Relaxed structures from a DFT study of La on Sb's site in Sb2S3 (Pnma)

They can include metastable forms and reference structures, such as a clean host or a free molecule. Learned potentials proposed many of the starting structures, and made any amorphous part.

A periodic cell (1 La, 72 S and 47 Sb atoms, charge -2), relaxed in r2SCAN+rVV10:
120
Lattice="0 11.4668 -11.2231 0 -11.4668 -11.2231 -11.522 0 -11.2231" pbc="T T T"
La -11.511 2.738 -29.684
Sb -9.592 -1.129 -28.071
S -11.52 1.516 -27.033
S -7.563 1.487 -27.023
S -11.475 -2.218 -26.33
S -7.676 -2.244 -26.31
Sb -9.514 2.643 -25.816
S -9.596 -5.176 -25.593
S -9.592 6.177 -25.457
S -9.576 0.55 -24.362
Sb -9.572 -3.06 -24.306
S -5.705 0.538 -24.288
Sb -5.653 -3.091 -24.055
S -7.675 3.429 -23.563
S -11.499 3.452 -23.572
S -11.458 -4.255 -22.858
S -7.729 -4.261 -22.855
S -7.64 7.198 -22.755
Sb -11.499 1.166 -22.626
Sb -3.953 1.105 -22.483
Sb -7.72 1.174 -22.525
Sb -9.582 4.565 -21.776
Sb -5.72 4.553 -21.751
S -9.595 -1.331 -21.6
S -5.56 -1.333 -21.614
Sb -9.625 -6.84 -21.533
S -1.884 -1.348 -21.401
S -9.555 10.074 -21.38
S -9.592 2.27 -20.839
S -5.807 2.256 -20.814
S -9.575 -9.141 -20.611
Sb -11.004 -3.151 -20.578
Sb -8.074 -3.03 -20.608
S -1.924 2.301 -20.605
Sb -3.867 -2.513 -20.357
Sb -11.494 9.026 -20.155
Sb -7.658 8.962 -20.089
S -11.502 5.165 -20.022
S -7.693 5.183 -20.003
S -7.594 -6.242 -19.937
S -3.915 5.198 -19.937
S -7.778 -0.616 -18.669
S -11.443 -0.648 -18.624
S -3.947 -0.536 -18.624
S -0.001 -0.39 -18.593
S -7.584 11 -18.602
Sb -11.501 3.177 -18.418
Sb -7.725 3.209 -18.408
Sb -7.547 -8.262 -18.339
Sb -3.955 3.197 -18.347
S -9.585 8.136 -17.9
S -5.817 -3.504 -17.776
S -1.912 -3.381 -17.824
S -5.712 8.041 -17.827
S -9.569 -3.531 -17.624
S -5.601 -7.111 -17.151
S -1.858 -7.128 -17.2
S -9.631 4.338 -17.191
S -9.412 -7.241 -17.128
S -2.1 4.229 -17.134
S -5.89 4.347 -17.131
Sb -5.913 -1.167 -17.005
Sb -9.591 -1.097 -16.996
Sb -5.621 10.328 -16.943
Sb -2.109 -1.151 -16.828
Sb -7.644 -4.566 -16.067
Sb -0.067 -4.498 -16.083
Sb -7.581 6.946 -16.074
Sb -3.721 6.908 -16.074
Sb -11.438 -4.634 -16.032
Sb -3.826 -4.533 -16.025
S -3.758 -9.983 -15.806
S -11.511 1.501 -15.813
S -7.736 1.491 -15.782
S -3.917 1.458 -15.784
S -3.832 -2.238 -15.089
S -3.827 9.142 -15.017
S -7.62 -2.381 -14.909
Sb -2 2.64 -14.6
Sb -5.657 -8.867 -14.527
Sb -1.885 -8.893 -14.492
Sb -9.617 2.572 -14.504
Sb -5.822 2.573 -14.475
S -5.62 -5.24 -14.258
S -1.851 -5.123 -14.318
S -1.942 6.195 -14.257
S -5.819 6.277 -14.293
S -1.919 0.556 -13.116
S -1.862 -10.945 -13.032
S -9.622 0.54 -13.009
S -5.801 0.498 -13.036
Sb -9.584 -3.213 -12.852
Sb -5.803 -3.177 -12.864
Sb -1.861 8.283 -12.886
Sb -1.985 -2.997 -12.65
S -3.827 3.428 -12.332
S -3.807 -8.024 -12.223
S -0.004 -7.995 -12.17
S -7.679 3.43 -12.24
S -3.768 -4.288 -11.498
S -3.853 7.196 -11.536
S -0.005 7.233 -11.473
Sb -0.009 -10.304 -11.314
Sb -3.749 1.136 -11.284
Sb -7.586 1.167 -11.27
Sb -5.726 4.545 -10.551
Sb -1.883 4.556 -10.557
Sb -1.91 -6.902 -10.398
S -2.067 -1.387 -10.391
S -5.762 -1.408 -10.18
S -5.7 2.281 -9.568
S -1.886 2.261 -9.61
Sb -3.78 -2.547 -9.109
S -3.787 5.196 -8.799
S -0.005 -6.197 -8.699
S -3.707 -0.542 -7.426
Sb -3.762 3.222 -7.216
S -1.867 -3.544 -6.539
Sb -1.761 -1.209 -5.734
S -0.017 -2.413 -3.738

A periodic cell (72 S and 48 Sb atoms), relaxed in r2SCAN+rVV10:
120
Lattice="0 11.4668 -11.2231 0 -11.4668 -11.2231 -11.522 0 -11.2231" pbc="T T T"
Sb -11.52 3.194 -29.666
Sb -9.607 -1.179 -28.1
S -7.679 1.44 -27.029
S -7.679 -2.303 -26.341
Sb -9.605 2.538 -25.773
S -9.599 -5.216 -25.575
S -9.599 6.25 -25.566
S -9.602 0.519 -24.245
S -5.757 0.518 -24.244
Sb -9.606 -3.193 -24.059
Sb -5.765 -3.192 -24.054
S -7.68 3.441 -23.478
S -7.689 -4.285 -22.786
S -7.681 7.167 -22.781
Sb -7.688 1.177 -22.493
Sb -3.847 1.169 -22.494
Sb -9.6 -6.905 -21.71
Sb -9.601 4.557 -21.718
Sb -5.756 4.56 -21.712
S -9.602 -1.43 -21.417
S -5.763 -1.432 -21.41
S -1.915 -1.442 -21.412
S -9.597 10.02 -21.416
S -9.601 -9.17 -20.72
S -9.601 2.291 -20.732
S -5.765 2.294 -20.728
S -1.919 2.297 -20.723
Sb -11.52 -2.529 -20.156
Sb -7.681 -2.534 -20.16
Sb -3.836 -2.537 -20.155
Sb -11.519 8.922 -20.153
Sb -7.674 8.926 -20.146
S -3.838 -6.254 -19.96
S -7.679 -6.248 -19.958
S -11.52 5.21 -19.964
S -7.685 5.212 -19.961
S -3.844 5.214 -19.959
S -11.519 -0.52 -18.616
S -7.684 -0.532 -18.623
S -3.844 -0.523 -18.625
S 0.001 -0.521 -18.63
S -7.683 10.946 -18.627
Sb -7.678 -8.272 -18.441
Sb -11.518 3.193 -18.444
Sb -7.681 3.191 -18.444
Sb -3.84 3.191 -18.442
S -9.605 -3.445 -17.851
S -5.765 -3.444 -17.859
S -1.922 -3.443 -17.867
S -9.601 8.023 -17.866
S -5.754 8.027 -17.866
S -9.6 -7.177 -17.173
S -5.755 -7.182 -17.173
S -1.914 -7.182 -17.175
S -9.603 4.285 -17.173
S -5.765 4.282 -17.174
S -1.924 4.286 -17.174
Sb -9.596 -1.174 -16.872
Sb -5.765 -1.181 -16.865
Sb -1.927 -1.175 -16.885
Sb -5.763 10.29 -16.879
Sb -11.513 -4.563 -16.099
Sb -7.685 -4.567 -16.093
Sb -3.849 -4.569 -16.107
Sb -0.002 -4.567 -16.108
Sb -7.678 6.897 -16.101
Sb -3.833 6.898 -16.094
S -3.837 -10.03 -15.807
S -7.688 1.434 -15.807
S -3.847 1.432 -15.807
S -0.003 1.438 -15.807
S -7.678 -2.299 -15.11
S -3.84 -2.303 -15.118
S -0.001 -2.304 -15.118
S -3.842 9.164 -15.104
Sb -5.76 -8.928 -14.544
Sb -1.923 -8.932 -14.547
Sb -9.607 2.532 -14.545
Sb -5.769 2.532 -14.545
Sb -1.929 2.533 -14.549
S -1.919 -5.221 -14.353
S -5.757 -5.22 -14.348
S -5.764 6.247 -14.344
S -1.921 6.247 -14.345
S -1.919 -10.947 -13.015
S -9.604 0.516 -13.014
S -5.766 0.515 -13.017
S -1.922 0.517 -13.02
Sb -9.603 -3.197 -12.814
Sb -5.761 -3.201 -12.821
Sb -1.926 -3.203 -12.835
Sb -1.924 8.272 -12.83
S -3.837 -8.028 -12.251
S -3.843 3.438 -12.251
S -0.004 3.439 -12.255
S 0 -8.026 -12.243
S -7.683 3.437 -12.246
S -3.838 -4.299 -11.561
S 0 -4.285 -11.561
S -3.846 7.18 -11.562
S 0.001 7.174 -11.556
Sb -0.004 -10.293 -11.263
Sb -7.685 1.168 -11.268
Sb -3.843 1.171 -11.265
Sb -0.006 1.17 -11.274
Sb -1.919 -6.904 -10.489
Sb -5.76 4.56 -10.489
Sb -1.919 4.561 -10.495
S -5.756 -1.448 -10.19
S -1.917 -1.429 -10.188
S -5.758 2.295 -9.502
S -1.92 2.293 -9.51
Sb -3.834 -2.533 -8.921
S -0.001 -6.249 -8.734
S -3.838 -0.517 -7.4
Sb -3.834 3.192 -7.219
S -1.92 -3.441 -6.63
Sb -1.915 -1.175 -5.646
S 0 1.43 -4.583
S -0.003 -2.298 -3.886

A periodic cell (1 La, 36 S and 23 Sb atoms, charge -2), relaxed in r2SCAN+rVV10 with forces of up to 0.16 eV/Å left:
60
Lattice="0 0 -11.2231 0 -11.4668 0 -11.522 0 0" pbc="T T T"
Sb -5.663 -6.992 -10.498
Sb -9.612 -6.893 -10.3
Sb -1.851 -6.935 -10.294
S -5.816 -1.47 -10.111
S -2.011 -1.505 -10.123
S -9.626 -1.444 -10.146
S -5.827 -9.246 -9.547
S -9.492 -9.175 -9.345
S -1.973 -9.217 -9.339
Sb -7.73 -2.566 -8.854
Sb -0.036 -2.575 -8.932
Sb -3.909 -2.631 -8.828
S -11.488 -6.253 -8.625
S -3.902 -6.303 -8.628
S -7.668 -6.202 -8.604
S -3.859 -0.558 -7.367
S -0.024 -0.543 -7.378
La -11.476 -8.854 -7.327
S -7.721 -0.526 -7.349
Sb -4.006 -8.389 -7.051
Sb -7.609 -8.223 -7.127
S -9.63 -3.444 -6.576
S -5.799 -3.398 -6.564
S -1.943 -3.441 -6.61
S -1.971 -7.225 -5.968
S -9.513 -7.249 -5.83
S -5.745 -7.081 -5.772
Sb -1.937 -1.212 -5.557
Sb -5.709 -0.998 -5.588
Sb -9.542 -1.205 -5.546
Sb -7.712 -4.509 -4.858
Sb -3.956 -4.5 -4.888
S -4.04 -10.096 -4.769
S -0.005 -10.112 -4.672
Sb -0.046 -4.664 -4.728
S -7.69 -10.05 -4.563
S -3.865 -2.234 -3.864
S -0.042 -2.333 -3.811
S -7.732 -2.249 -3.832
Sb -1.375 -8.166 -3.709
Sb -9.764 -8.704 -3.51
Sb -5.743 -8.957 -3.446
S -1.978 -5.154 -3.055
S -5.792 -5.123 -3.084
S -9.624 -5.17 -3.047
S -9.711 -10.912 -1.884
S -5.718 -10.982 -1.816
S -1.916 -10.926 -1.805
Sb -9.598 -3.112 -1.548
Sb -5.771 -3.149 -1.482
Sb -1.942 -3.104 -1.518
S -7.72 -8.004 -1.052
S -3.803 -7.99 -0.924
S -11.521 -8.001 -0.79
S -7.693 -4.287 -0.299
S -3.863 -4.293 -0.282
S -0.005 -4.222 -0.292
Sb -0.043 -10.413 -0.243
Sb -3.777 -10.33 -0.151
Sb -7.645 -10.251 -0.135

A periodic cell (1 La, 36 S and 23 Sb atoms, charge +2), relaxed in HSE06:
60
Lattice="0 0 -11.2231 0 -11.4668 0 -11.522 0 0" pbc="T T T"
Sb -9.428 -7.031 -10.542
Sb -5.772 -6.871 -10.491
Sb -1.982 -6.945 -10.384
S -9.604 -1.413 -10.165
S -5.787 -1.429 -10.152
S -1.952 -1.401 -10.176
S -5.706 -9.159 -9.558
S -9.62 -9.208 -9.47
S -1.921 -9.217 -9.46
Sb -7.697 -2.494 -8.867
Sb -3.853 -2.457 -8.864
Sb -0.026 -2.445 -8.948
S -7.622 -6.33 -8.764
S -3.927 -6.244 -8.804
S -0.686 -6.301 -8.051
Sb -3.923 -8.283 -7.38
La -11.435 -8.987 -7.254
S -7.697 -0.533 -7.326
S -3.852 -0.493 -7.321
S -0.007 -0.504 -7.31
Sb -7.59 -8.314 -7.141
S -9.608 -3.419 -6.588
S -5.758 -3.404 -6.598
S -1.923 -3.367 -6.58
S -1.775 -6.993 -6.429
S -5.699 -7.15 -5.969
S -9.452 -7.336 -5.933
Sb -5.787 -1.159 -5.634
Sb -9.561 -1.233 -5.515
Sb -1.976 -1.187 -5.518
Sb -11.513 -4.541 -4.851
Sb -7.694 -4.543 -4.868
Sb -3.846 -4.497 -4.859
S -7.612 -10.03 -4.582
S -3.801 -9.851 -4.551
S -11.511 -9.976 -4.514
S -7.69 -2.302 -3.867
S -0.005 -2.31 -3.85
S -3.842 -2.275 -3.846
Sb -9.554 -8.825 -3.464
Sb -5.736 -8.81 -3.455
Sb -1.903 -8.859 -3.072
S -9.606 -5.2 -3.128
S -5.754 -5.173 -3.138
S -1.91 -5.215 -3.133
S -9.548 -10.91 -1.864
S -1.918 -10.951 -1.808
S -5.786 -10.794 -1.784
Sb -1.903 -3.266 -1.562
Sb -9.598 -3.247 -1.554
Sb -5.75 -3.256 -1.543
S -11.503 -8.076 -1.059
S -3.73 -8.034 -0.984
S -7.778 -7.997 -0.927
S -11.507 -4.29 -0.262
S -7.677 -4.329 -0.295
S -3.823 -4.318 -0.298
Sb -11.483 -10.353 -0.188
Sb -7.697 -10.388 -0.148
Sb -3.903 -10.296 0.001

A periodic cell (1 La, 36 S and 23 Sb atoms), relaxed in HSE06:
60
Lattice="0 0 -11.2231 0 -11.4668 0 -11.522 0 0" pbc="T T T"
Sb -5.756 -6.94 -10.506
Sb -9.655 -6.889 -10.362
Sb -1.846 -6.885 -10.366
S -9.604 -1.412 -10.176
S -1.962 -1.413 -10.177
S -5.782 -1.448 -10.14
S -5.764 -9.211 -9.602
S -1.919 -9.165 -9.45
S -9.609 -9.166 -9.443
Sb -0.019 -2.443 -8.958
Sb -7.706 -2.515 -8.89
Sb -3.854 -2.516 -8.893
S -7.643 -6.274 -8.732
S -3.878 -6.273 -8.739
S -0.001 -6.257 -8.721
S -7.702 -0.541 -7.354
S -3.843 -0.542 -7.355
S -0.007 -0.472 -7.349
La -0.001 -8.766 -7.249
Sb -7.608 -8.21 -7.112
Sb -3.906 -8.205 -7.117
S -9.619 -3.415 -6.607
S -5.766 -3.413 -6.625
S -1.903 -3.412 -6.607
S -9.472 -7.257 -5.897
S -2.039 -7.254 -5.899
S -5.754 -7.092 -5.847
Sb -5.775 -1.174 -5.652
Sb -9.575 -1.201 -5.573
Sb -1.969 -1.198 -5.58
Sb -11.513 -4.555 -4.887
Sb -7.682 -4.547 -4.875
Sb -3.825 -4.546 -4.867
S -0.005 -10.008 -4.577
S -7.673 -10.043 -4.517
S -3.884 -10.038 -4.512
S -7.686 -2.287 -3.901
S -3.843 -2.286 -3.899
S -0.003 -2.321 -3.886
Sb -9.576 -8.899 -3.326
Sb -1.983 -8.902 -3.328
Sb -5.786 -8.938 -3.236
S -9.594 -5.174 -3.138
S -5.754 -5.154 -3.13
S -1.917 -5.173 -3.137
S -5.774 -10.972 -1.755
S -9.633 -10.92 -1.82
S -1.904 -10.922 -1.815
Sb -9.578 -3.196 -1.608
Sb -5.747 -3.208 -1.562
Sb -1.915 -3.192 -1.609
S -3.825 -8.065 -1.053
S -7.709 -8.069 -1.042
S -0.002 -8.004 -0.995
S -7.667 -4.279 -0.333
S -3.821 -4.274 -0.331
S -11.506 -4.223 -0.334
Sb -0.011 -10.288 -0.155
Sb -7.664 -10.292 -0.058
Sb -3.878 -10.286 -0.056

A periodic cell (1 La, 36 S and 23 Sb atoms, charge -2), relaxed in HSE06 with forces of up to 0.11 eV/Å left:
60
Lattice="0 0 -11.2231 0 -11.4668 0 -11.522 0 0" pbc="T T T"
Sb -3.865 -10.473 -11.198
Sb -7.627 -10.297 -11.201
Sb -5.699 -6.987 -10.519
Sb -1.871 -6.936 -10.377
S -2.047 -1.344 -10.413
Sb -9.616 -6.865 -10.277
S -9.577 -1.352 -10.278
S -5.7 -1.345 -10.304
S -5.77 -9.229 -9.547
S -9.621 -9.16 -9.387
S -1.918 -9.185 -9.402
Sb -11.014 -3.186 -9.44
Sb -8.119 -3.137 -9.384
Sb -3.826 -2.447 -9.245
S -7.648 -6.3 -8.679
S -3.877 -6.287 -8.724
S -0.023 -6.263 -8.702
S -7.731 -0.524 -7.352
S -3.826 -0.509 -7.418
S -0.025 -0.361 -7.363
La -0.013 -8.789 -7.172
Sb -3.905 -8.186 -7.059
Sb -7.61 -8.239 -7.009
S -5.731 -3.4 -6.536
S -1.889 -3.389 -6.511
S -9.681 -3.345 -6.5
S -9.485 -7.248 -5.853
S -2.035 -7.219 -5.88
S -5.756 -7.045 -5.824
Sb -5.855 -1.094 -5.789
Sb -1.936 -1.071 -5.779
Sb -9.589 -1.027 -5.74
Sb -7.628 -4.456 -4.89
Sb -0.035 -4.471 -4.893
Sb -3.831 -4.461 -4.802
S -0.02 -9.924 -4.457
S -7.665 -9.951 -4.444
S -3.889 -9.957 -4.444
S -7.685 -2.24 -3.836
S -3.828 -2.277 -3.715
S -0.002 -2.317 -3.73
Sb -9.58 -8.835 -3.243
Sb -2.002 -8.814 -3.226
Sb -5.766 -8.857 -3.145
S -9.563 -5.157 -3.143
S -1.916 -5.161 -3.069
S -5.801 -5.122 -3.079
Sb -9.612 -3.07 -1.898
S -9.622 -10.882 -1.779
S -1.918 -10.881 -1.781
S -5.78 -10.931 -1.733
Sb -2.001 -3.073 -1.679
Sb -5.716 -3.084 -1.587
S -7.697 -8.069 -0.978
S -3.835 -8.093 -0.977
S -0.011 -8.012 -0.943
S -11.442 -4.282 -0.449
S -7.694 -4.295 -0.386
S -3.867 -4.256 -0.353
Sb -0.012 -10.297 -0.091

A periodic cell (1 La, 36 S and 23 Sb atoms, charge +2), relaxed in DD-RSH-CAM:
60
Lattice="0 0 -11.2231 0 -11.4668 0 -11.522 0 0" pbc="T T T"
Sb -3.903 -10.299 -11.222
Sb -9.431 -7.03 -10.541
Sb -5.773 -6.871 -10.493
Sb -1.98 -6.94 -10.386
S -9.604 -1.412 -10.169
S -5.789 -1.429 -10.156
S -1.953 -1.4 -10.18
S -5.709 -9.162 -9.556
S -9.617 -9.212 -9.47
S -1.921 -9.216 -9.46
Sb -0.027 -2.45 -8.952
Sb -7.698 -2.497 -8.867
Sb -3.854 -2.46 -8.865
S -7.624 -6.326 -8.762
S -3.928 -6.241 -8.803
S -0.687 -6.297 -8.052
Sb -3.919 -8.285 -7.379
La -11.435 -8.989 -7.252
S -7.697 -0.532 -7.327
S -3.852 -0.492 -7.322
S -0.007 -0.505 -7.311
Sb -7.591 -8.316 -7.14
S -9.608 -3.421 -6.588
S -5.758 -3.406 -6.599
S -1.922 -3.368 -6.581
S -1.769 -6.987 -6.429
S -5.699 -7.148 -5.966
S -9.455 -7.332 -5.93
Sb -5.788 -1.158 -5.631
Sb -9.562 -1.231 -5.515
Sb -1.975 -1.184 -5.518
Sb -11.512 -4.543 -4.851
Sb -7.693 -4.545 -4.869
Sb -3.846 -4.499 -4.86
S -7.612 -10.032 -4.586
S -3.798 -9.852 -4.555
S -11.512 -9.983 -4.514
S -7.69 -2.3 -3.866
S -3.843 -2.273 -3.845
S -0.005 -2.308 -3.849
Sb -9.555 -8.823 -3.465
Sb -5.735 -8.807 -3.459
Sb -1.902 -8.858 -3.07
S -9.606 -5.201 -3.126
S -5.754 -5.175 -3.136
S -1.91 -5.217 -3.132
S -9.547 -10.912 -1.866
S -1.919 -10.954 -1.807
S -5.786 -10.797 -1.788
Sb -1.903 -3.264 -1.561
Sb -9.596 -3.243 -1.553
Sb -5.749 -3.253 -1.542
S -11.504 -8.074 -1.06
S -3.732 -8.032 -0.985
S -7.777 -7.995 -0.93
S -11.506 -4.291 -0.259
S -7.676 -4.33 -0.29
S -3.823 -4.319 -0.294
Sb -11.483 -10.354 -0.184
Sb -7.695 -10.389 -0.146

A periodic cell (1 La, 36 S and 23 Sb atoms), relaxed in DD-RSH-CAM:
60
Lattice="0 0 -11.2231 0 -11.4668 0 -11.522 0 0" pbc="T T T"
Sb -5.756 -6.938 -10.507
Sb -9.654 -6.886 -10.365
Sb -1.847 -6.883 -10.369
S -9.604 -1.41 -10.18
S -1.964 -1.411 -10.181
S -5.783 -1.447 -10.144
S -5.765 -9.213 -9.6
S -1.921 -9.166 -9.451
S -9.607 -9.167 -9.445
Sb -0.02 -2.447 -8.962
Sb -7.707 -2.519 -8.891
Sb -3.855 -2.519 -8.895
S -7.644 -6.271 -8.73
S -3.877 -6.27 -8.737
S -0.001 -6.257 -8.72
S -7.702 -0.54 -7.356
S -3.843 -0.54 -7.357
S -0.007 -0.471 -7.351
La -0.001 -8.774 -7.248
Sb -7.61 -8.212 -7.11
Sb -3.904 -8.207 -7.116
S -9.619 -3.417 -6.608
S -5.766 -3.415 -6.626
S -1.903 -3.413 -6.608
S -9.475 -7.254 -5.893
S -2.036 -7.252 -5.894
S -5.753 -7.092 -5.844
Sb -5.775 -1.172 -5.651
Sb -9.575 -1.199 -5.572
Sb -1.969 -1.196 -5.58
Sb -11.513 -4.557 -4.888
Sb -7.682 -4.547 -4.876
Sb -3.825 -4.547 -4.868
S -0.004 -10.014 -4.576
S -7.673 -10.045 -4.521
S -3.885 -10.039 -4.515
S -7.686 -2.284 -3.899
S -3.844 -2.283 -3.898
S -0.003 -2.319 -3.884
Sb -9.577 -8.896 -3.328
Sb -1.983 -8.899 -3.33
Sb -5.787 -8.936 -3.236
S -9.594 -5.175 -3.136
S -5.753 -5.155 -3.128
S -1.917 -5.175 -3.135
S -5.775 -10.975 -1.757
S -9.632 -10.921 -1.821
S -1.905 -10.924 -1.816
Sb -9.577 -3.193 -1.607
Sb -5.746 -3.205 -1.56
Sb -1.914 -3.189 -1.607
S -3.825 -8.063 -1.054
S -7.709 -8.067 -1.043
S -0.002 -8 -0.997
S -7.666 -4.282 -0.329
S -3.819 -4.276 -0.327
S -11.505 -4.224 -0.33
Sb -0.011 -10.288 -0.152
Sb -7.664 -10.295 -0.057
Sb -3.879 -10.288 -0.055

A periodic cell (1 La, 36 S and 23 Sb atoms, charge -2), relaxed in DD-RSH-CAM:
60
Lattice="0 0 -11.2231 0 -11.4668 0 -11.522 0 0" pbc="T T T"
Sb -3.869 -10.47 -11.199
Sb -7.629 -10.308 -11.2
Sb -5.696 -6.985 -10.506
Sb -1.876 -6.931 -10.38
S -2.066 -1.339 -10.423
Sb -9.62 -6.849 -10.284
S -9.573 -1.357 -10.285
S -5.695 -1.346 -10.309
S -5.775 -9.233 -9.538
S -9.623 -9.156 -9.392
S -1.913 -9.19 -9.401
Sb -11.031 -3.178 -9.443
Sb -8.093 -3.12 -9.38
Sb -3.829 -2.457 -9.242
S -7.649 -6.294 -8.681
S -3.867 -6.278 -8.72
S -0.028 -6.261 -8.701
S -7.734 -0.534 -7.365
S -3.833 -0.509 -7.423
S -0.015 -0.355 -7.355
La -0.009 -8.798 -7.165
Sb -3.906 -8.193 -7.064
Sb -7.608 -8.24 -7.008
S -5.733 -3.407 -6.537
S -1.891 -3.4 -6.508
S -9.68 -3.347 -6.512
S -9.484 -7.248 -5.851
S -2.035 -7.222 -5.876
S -5.753 -7.041 -5.821
Sb -5.855 -1.092 -5.79
Sb -1.94 -1.073 -5.779
Sb -9.587 -1.019 -5.735
Sb -7.638 -4.459 -4.886
Sb -0.031 -4.483 -4.883
Sb -3.828 -4.463 -4.799
S -3.888 -9.955 -4.453
S -7.664 -9.948 -4.454
S -0.019 -9.929 -4.46
S -7.685 -2.241 -3.834
S -3.83 -2.269 -3.728
S -0.004 -2.314 -3.737
Sb -9.579 -8.833 -3.251
Sb -2.006 -8.813 -3.227
Sb -5.761 -8.86 -3.142
S -9.564 -5.165 -3.136
S -1.916 -5.164 -3.065
S -5.801 -5.122 -3.078
Sb -9.607 -3.075 -1.886
S -9.618 -10.878 -1.778
S -1.921 -10.881 -1.781
S -5.782 -10.942 -1.74
Sb -1.996 -3.072 -1.68
Sb -5.714 -3.085 -1.594
S -7.696 -8.068 -0.97
S -3.834 -8.094 -0.979
S -0.01 -8.013 -0.948
S -11.445 -4.275 -0.446
S -7.695 -4.281 -0.382
S -3.863 -4.25 -0.346
Sb -0.014 -10.301 -0.082
